{"compound": "Li2YFe3Te6", "space_group": "P-31m", "method": "r2SCAN", "mass density [g/cm3]": 5.79, "energy relative to the most stable decomposition products [meV per atom]": 138, "crystal binding energy relative to isolated atoms [eV per atom]": 3.50, "electronic density of states at the Fermi level N(EF) [per eV per atom]": 0.55}
{"compound": "ordered Sn₀.₅Ge₀.₅O₂", "space_group": "I4₁/a", "method": "r2SCAN", "K0 [GPa]": 196}
{"compound": "Ti₂TcO₆", "space_group": "P2₁/c", "method": "r2SCAN", "maximum on-site magnetic moment [μ_B]": 1.60, "magnetization [T]": 0.00, "energetic preference for ferromagnetism over the lowest-lying alternative ordering [meV per magnetic atom]": -95}
{"compound": "Rb₃MgInSn₃", "space_group": "P2₁/m", "system": "spin-unpolarized", "method": "r2SCAN", "calculated bandgap energy [eV]": 1.1}
{"compound": "Ta₂MoN₅", "space_group": "P2₁/c", "method": "r2SCAN", "mean atomic volume [A^3/atom]": 13}
{"compound": "β-MnO2", "space_group": "P42/mnm", "method": "HSE06", "net magnetization [Bohr magnetons per atom]": 0.0}
{"compound": "Mo₂MnGa", "space_group": "Fm3̄m", "method": "PBEsol", "net magnetization [Bohr magnetons per atom]": 0.0}
{"compound": "LaTaON₂ (lanthanum tantalum oxynitride)", "space_group": "I2₁2₁2₁", "system": "(110) surface plane", "method": "r²SCAN+rVV10", "γ_surf [J m-2]": 1.8}
{"compound": "ScZr₃N₅", "space_group": "P1̄", "method": "r²SCAN+rVV10", "mean atomic volume [A^3/atom]": 13}
{"compound": "Y₂ZrGeSe₆", "space_group": "C2/m", "method": "r²SCAN+rVV10", "calculated bandgap energy [eV]": 0.7}
{"compound": "Zn₂FeScO₅", "space_group": "P6₃/mmc", "method": "r²SCAN+U", "mass density [g/cm3]": 4.87, "energy relative to the most stable decomposition products [meV per atom]": 160}
{"compound": "Sb₂Te₂S", "space_group": "R3̄m", "method": "the RPA on formation and cohesion (on r²SCAN's orbitals)", "RPA formation energy [eV per atom]": -0.17, "RPA atomization energy per atom [eV per atom]": 2.70}
{"compound": "Au₂IrO₃", "space_group": "C2/m", "method": "r2SCAN", "mass density [g/cm3]": 12.76, "energy relative to the most stable decomposition products [meV per atom]": 266, "crystal binding energy relative to isolated atoms [eV per atom]": 4.00, "electronic density of states at the Fermi level N(EF) [per eV per atom]": 0.40}
{"compound": "WRuIr2", "space_group": "P4/mmm", "method": "r2SCAN", "E_f [eV per atom]": -0.3}
{"compound": "ScTiOsO6", "space_group": "P42nm", "method": "r²SCAN+U", "modulus of rigidity [GPa]": 98, "modulus of elasticity [GPa]": 258}
{"compound": "Cu₂ZrGeO₆", "space_group": "P2/c", "method": "r2SCAN", "mean atomic volume [A^3/atom]": 11}
{"compound": "CaCuMn2Tc4O12", "space_group": "Immm", "method": "r²SCAN+U", "mean atomic volume [A^3/atom]": 11}
{"compound": "CuO (cupric oxide)", "space_group": "C2/c", "method": "r²SCANh", "mean atomic volume [A^3/atom]": 10, "experiment": "CuO (Cc): volume 10.19 Å³/atom (diffraction)"}
{"compound": "Hf₂Se₅", "space_group": "P2₁/m", "method": "r²SCAN+rVV10", "mass density [g/cm3]": 7.30, "energy relative to the most stable decomposition products [meV per atom]": 2, "crystal binding energy relative to isolated atoms [eV per atom]": 5.17}
{"compound": "CoGaNbO₆", "space_group": "Pna2₁", "method": "r²SCAN+U", "net magnetization [Bohr magnetons per atom]": 0.0}
{"compound": "Fe₆CN₃", "space_group": "R3", "system": "spin-unpolarized", "method": "r2SCAN", "mass density [g/cm3]": 7.59, "crystal binding energy relative to isolated atoms [eV per atom]": 4.61, "electronic density of states at the Fermi level N(EF) [per eV per atom]": 1.389}
{"compound": "Cu₂FeAlO₅", "space_group": "P1̄", "method": "r²SCAN+U", "mean atomic volume [A^3/atom]": 10}
{"compound": "MnFeGa₂", "space_group": "I4̄m2", "method": "r2SCAN", "maximum on-site magnetic moment [μ_B]": 3.22, "magnetization [T]": 1.20, "absolute value of the spin polarization at EF [%]": 64, "energetic preference for ferromagnetism over the lowest-lying alternative ordering [meV per magnetic atom]": 24}
{"compound": "SnTcO₄", "space_group": "I4₁md", "method": "r2SCAN", "net magnetization [Bohr magnetons per atom]": 0.0}